When defect chalcopyrite zinc gallium sulfide is calculated with HSE06@PBE, the calculated width of the largest electronic gap close to E_F is 3.266 eV and the calculated E_gap (HOMO-LUMO) is 3.266 eV. Experimentally, CdS (P63mc) has a band gap of 2.4 eV (295 K). When cadmium(II) sulfide (space group P-3m1) is calculated with GGA-PBEsol, the calculated width of the largest electronic gap close to E_F is 0.377 eV and the calculated E_gap (HOMO-LUMO) is 0.377 eV. When a Zn-on-In substitution in indium monoiodide (space group C2/c) (1 in 14) is calculated with mBJ, the calculated width of the largest electronic gap close to E_F is 0.809 eV and the calculated E_gap (HOMO-LUMO) is 0.000 eV. When a neutral vacant Pb site in laurionite-type HPbOBr (32-atom cell) is calculated with HSE06@PBE, the calculated width of the largest electronic gap close to E_F is 3.111 eV and the calculated E_gap (HOMO-LUMO) is 1.088 eV. When Ge substituting for Al (site 1 of 2) in Al4TaNb3O16 (space group Immm) (1 in 4) is calculated with LDA (remark: doubtful: the moment doesn't fit the electron count, so bands are partly filled on this k-mesh), the calculated width of the largest electronic gap close to E_F is 1.052 eV and the calculated E_gap (HOMO-LUMO) is 0.000 eV. We ran r2SCAN+rVV10 on ScIn3N4 (space group Pm) and found that its calculated width of the largest electronic gap close to E_F is 1.006 eV and its calculated E_gap (HOMO-LUMO) is 1.006 eV. We ran HSE06 on SrPbGeO4 (space group P212121) and found that its calculated width of the largest electronic gap close to E_F is 4.824 eV and its calculated E_gap (HOMO-LUMO) is 4.824 eV. When KAuS (space group Cmcm) is calculated with HSE06@PBE, the calculated width of the largest electronic gap close to E_F is 2.951 eV and the calculated E_gap (HOMO-LUMO) is 2.951 eV. As measured, undoped Cs2AgBiBr6 (double perovskite, Fm-3m) has a band gap of 1.95 eV (single crystal, indirect). When a K-on-Ag substitution in caesium silver bismuth bromide double perovskite (1 in 4) is calculated with LDA (remark: doubtful), the calculated width of the largest electronic gap close to E_F is 1.138 eV. When the neutral F interstitial in trigermanium tetranitride (space group I-43d) (28-atom cell) is calculated with B3LYP, the calculated width of the largest electronic gap close to E_F is 2.669 eV, the calculated E_gap (HOMO-LUMO) is 0.000 eV, the total spin moment per cell is 1 μB and the max. atomic spin moment m_s is 0.113 μB. In the lab, undoped BaZrO3 (Pm-3m) shows a band gap of 5.1 eV (powder, UV-vis diffuse reflectance). We ran GGA-PBEsol on a Nb-on-Zr substitution in cubic barium zirconium oxide (space group Pm-3m) (25% Nb) and found that its calculated width of the largest electronic gap close to E_F is 2.801 eV and its calculated E_gap (HOMO-LUMO) is 0.000 eV. We ran r²SCAN on a Sb-on-Cd substitution (site 4 of 4) in MgCd4ZnTe6 (space group Cm) (1 in 12) (remark: doubtful) and found that its calculated width of the largest electronic gap close to E_F is 0.623 eV. When a Ga-on-Sn substitution in SnGe2Se2Te (space group P3m1) (1 in 4) is calculated with WC, the calculated width of the largest electronic gap close to E_F is 0.415 eV and the calculated E_gap (HOMO-LUMO) is 0.000 eV. When a vanadium-on-Ta substitution in TaNbO5 (space group P2/m) (1 in 4) is calculated with HSEsol, the calculated width of the largest electronic gap close to E_F is 2.736 eV and the calculated E_gap (HOMO-LUMO) is 2.736 eV. When a Si-on-P substitution (site 2 of 2) in Al4P2AsSb (space group Pm) (12.5% Si) is calculated with HSE06, the calculated width of the largest electronic gap close to E_F is 0.813 eV, the calculated E_gap (HOMO-LUMO) is 0.000 eV, the total spin moment per cell is 1 μB and the max. atomic spin moment m_s is 0.153 μB. In experiments on AlN (P63mc), the band gap is 6.2 eV (wurtzite, 298 K). When wurtzite AlN (space group P63mc) is calculated with GGA-PBEsol, the calculated width of the largest electronic gap close to E_F is 4.107 eV and the calculated E_gap (HOMO-LUMO) is 4.107 eV.